| crystal | symmetry | theory | remark | result | measured |
|---|---|---|---|---|---|
| GaTeI | #58 | r2SCAN+D4 | or more | hole effective mass in the heaviest direction 50 m_e | - |
| CsAsO₃ | #28 | r²SCAN | - | ε∞ 2.60; frequency of the lowest-lying optic mode at the zone centre -54 cm⁻¹; frequency of the highest optical mode at the Γ point (LO–TO splitting included) 990 cm⁻¹ | - |
| ZrPdSb | #186 | r²SCAN | - | formation energy -0.77 eV per atom | - |
| LiHgB₃O₆ | #2 | HSE06 | - | volume per atom 13.7 Å^3/atom | - |
| AlWO₃F₃ | #146 | HSE06 | - | calculated min. direct gap 5.56 eV | - |
| Rb₂PdS₂ | #71 | r2SCAN+rVV10 | - | electron effective mass 0.95 m_e | - |
| ZnGa2O4 | I-42d | r²SCAN | - | calculated band-gap energy 2.56 eV | - |
| GaAlGe₂Te₂ | #160 | HSE06 | - | volume per atom 29.7 Å^3/atom | - |
| PtGeS | #31 | r²SCAN | - | static dielectric constant ε0 21.1 | - |
| Cu₆P₂S | #71 | r²SCAN | - | volume per atom 13.8 Å^3/atom | - |
| Rb₄Hg₃Sn₃F₁₈ | #12 | r2SCAN+rVV10 | - | calculated Kane parameter Ep for the transition across the lowest direct bandgap 2.72 eV | - |
| Ba2Zn2Sb3 | I4/mmm | r2SCAN+rVV10 | - | calculated density 6.05 g cm⁻³; energy above the convex hull of competing phases 108 meV/atom; atomisation energy per atom 3.05 eV per atom; total density of states (TDOS) at EF 0.41 per eV per atom | - |
| LiPdZnGe | F-43m | r²SCAN | - | volume per atom 14.1 Å^3/atom | - |
| potassium metaaluminate | #122 | r²SCAN | - | static dielectric constant ε0 8.1 | - |
| arsenic sulfoiodide | #14 | r2SCAN+D4 | - | formation energy -0.20 eV per atom | - |
| Tl₃Pb | #221 | r²SCAN | - | calculated band-gap energy 0.00 eV | - |
| rock-salt CaTe | Fm-3m | HSE06 | - | calculated band-gap energy 2.33 eV | optical gap = 4.1 eV |
| marcasite-type iron diphosphide | - | r²SCAN | - | static dielectric constant ε0 30.4 | - |
| SrCu2SnSe4 | Ama2 | r2SCAN+rVV10 | - | calculated density 5.48 g cm⁻³; energy above the convex hull of competing phases 29 meV/atom; atomisation energy per atom 3.89 eV per atom | - |
| Zn₃PF₃ | #221 | r²SCAN | - | formation energy -1.58 eV per atom | - |
| NaBi | P4/mmm | vdW-DF-cx | - | net magnetization 0.00 Bohr magnetons per atom | - |
| MgTcSi | #129 | a learned potential, quasi-harmonic to first order, on a structure that the potential relaxed and DFT didn't | - | average linear thermal expansion coefficient at 300 K (machine-learning potential) 8.3 ppm/°C; linear thermal expansivity α averaged over 300–1000 K with a machine-learned force field 9.1 ppm/°C; MLIP-predicted mode-averaged Gruneisen parameter at T = 300 K 1.30; (∂P/∂T)_V at 300 K from a machine-learned interatomic potential 2.87 MPa/K; lattice thermal expansion coefficient (1/a)(da/dT) at 300 K with an ML potential 6.0 ppm/°C; αb (300 K, MLIP) 6.0 ppm/°C | - |
| Nb₂CN | #187 | r2SCAN+rVV10 | - | formation energy -0.85 eV per atom | - |
| silver monoiodide | #216 | LDA | - | formation energy -0.15 eV per atom | formation enthalpy = -14.91 kcal/mol, or -0.3233 eV/atom (zinc blende (γ)) |
| tantalum oxide trifluoride | #44 | r2SCAN+rVV10 | without LO-TO splitting | highest Γ-point phonon frequency 655 cm⁻¹ | - |
| KICl2 | R-3m | r²SCAN | - | formation energy -1.20 eV per atom | - |
| PdCuSn₂ | #164 | r²SCAN | - | bulk modulus B 104 GPa | - |
| K₂AgFeF₆ | #225 | r2SCAN+U | - | formation energy -2.56 eV per atom | - |
| YScIr₂ | #225 | r²SCAN | - | net magnetization 0.00 Bohr magnetons per atom | - |
| gallium sesquiselenide | #166 | r2SCAN+rVV10 | - | net magnetization 0.00 Bohr magnetons per atom | - |
| LuIrH | #123 | r2SCAN+rVV10, from the Fermi surface | - | ⟨ωp⟩ 5.51 eV | - |
| Sm2InGe2 | P4/mbm | r²SCAN | 4f moments left out | net magnetization 0.00 Bohr magnetons per atom | - |